formula, space group, theory, ΔE_f [eV per atom], expt.
Na3BiO3, "I-43m, cubic", r2SCAN, -1.56, -
Ti3WC4, "I4/mmm, tetragonal", r2SCAN, -0.79, -
Ca(PF6)2, "P-4m2, tetragonal", r2SCAN+rVV10, -3.12, -
BaHgO2, "R-3m, rhombohedral", r2SCAN, -1.78, -
NaPd3H2, "Cmmm, orthorhombic", LDA, -0.28, -
As2Te2S, "C2/m, monoclinic", rev-vdW-DF2, -0.06, -
K3Au3Sb2, R-3m, PBEsol, -0.42, -
karrooite (MgTi2O5), Cmcm, r2SCAN, -3.27, "formation enthalpy = -2509 kJ/mol, or -3.251 eV/atom (298 K, NIST-JANAF thermochemical tables)"
Nb3P, I-4, r2SCAN, -0.70, -
CdAs2, I4122, r2SCAN, -0.15, formation enthalpy = -23.4 kJ/mol (by electromotive force measurements)
SrRh2, "Fd-3m, cubic", r2SCAN, -0.28, -
Ti3H2, Immm, r2SCAN, -0.28, -
Ag3AuS2, R-3m, r2SCAN+rVV10, -0.03, -
half-Heusler ZrNiBi, -, r2SCAN, -0.37, -
Ho3Cu4Ge4, Immm, r2SCAN, -0.70, -
Ti3RhC2, P63/mmc, LDA, -0.86, -